Simulation summary

Calculations on rhombohedral YBiO3 (R-3) (at a pressure of 2 GPa) with TASK yield a calculated band-gap energy of 4.01 eV. Experiment gives YBiO3 (defective fluorite-type cubic, Fm-3m) a smallest direct gap of 3.6 eV (film, spectroscopic ellipsometry and optical transmission). Calculations on trigonal BaYCu2Ge2 (P-3m1) with hybrid DFT (HSE06) yield a calculated band-gap energy of 0.00 eV. With HISS, we obtain for monoclinic AgCuIn2S2Te2 (C2) a calculated band-gap energy of 1.41 eV. Calculations on tetragonal LiMn2GaO4 (I-42m) with DFT (r2SCAN) (remark: not the ground state) yield a calculated band-gap energy of 0.26 eV.